Calculated properties

Within DFT-PBEsol, a (110) film of SrCd (about 11 Å thick) is found to have a calculated energy gap of 0.00 eV.
Within r²SCAN+rVV10, the point defect Mn(V) in VWN2 (space group Imm2) (1 in 8) (remark: doubtful: it includes the strain energy of another functional's geometry) is found to have a substitution energy E_sub of 1.18 eV.
Within revTPSS, the neutral point defect V(Al) in C15 ScAl2 (space group Fd-3m) (24-atom cell, Sc-rich) (remark: doubtful: it includes the strain energy of another functional's geometry) is found to have an E_f of 1.35 eV.
Within Stillinger-Weber (force field), Cd2HgZn2Se4S (space group Cm) is found to have a V/N of 25.1 Å³/atom.
Within DFT-PBE, the (11-20) surface of Ga3NAs2 (space group P3m1) (5.6 Å film) is found to have a calculated energy gap of 0.60 eV.
Within SevenNet-0 (machine-learned potential), titanium dioxide(B) (space group C2/m) is found to have a V/N of 12.2 Å³/atom. Experimentally, TiO2 (P42/mnm) has a volume of 10.38 Å³/atom (diffraction).
WMoSe4 (space group Pmmn) was studied in HSE06@PBE, where its calculated energy gap equals 1.33 eV. Experiment gives Mo0.5W0.5Se2 (monolayer, P63/mmc) an optical gap of 1.65 eV (monolayer, 12 K, photoluminescence).
the niobium phosphide (100) surface (space group I4_1md) (6.7 Å film) was studied in PET-OMat-S+D3(BJ) (machine-learned potential), where its specific surface energy equals 3.27 J/m^2.
The point defect In(Zn) in MgZnO2 (space group Cm) (under -1.5% of biaxial strain in the (10-10) plane ({211} on the underlying cubic axes), 1 in 9) was studied in r²SCAN+D3(BJ) (remark: doubtful: it includes the strain energy of another functional's geometry), where its substitution energy E_sub equals 1.46 eV.
Within DFT-PBEsol, the (001) surface of Ta2Nb2Mo2C3 (space group C2/m) (7.0 Å film) is found to have a specific surface energy of 2.56 J/m^2.
Within DFT-PBE, V3Al3Bi2Sb (space group C2) is found to have a V/N of 18.2 Å³/atom.
Within DFT-PBE, the neutral point defect As(Sb) (site 2 of 2) in Ga4AsSb3 (space group Amm2) (32-atom cell) is found to have a calculated HOMO-LUMO gap of 0.000 eV.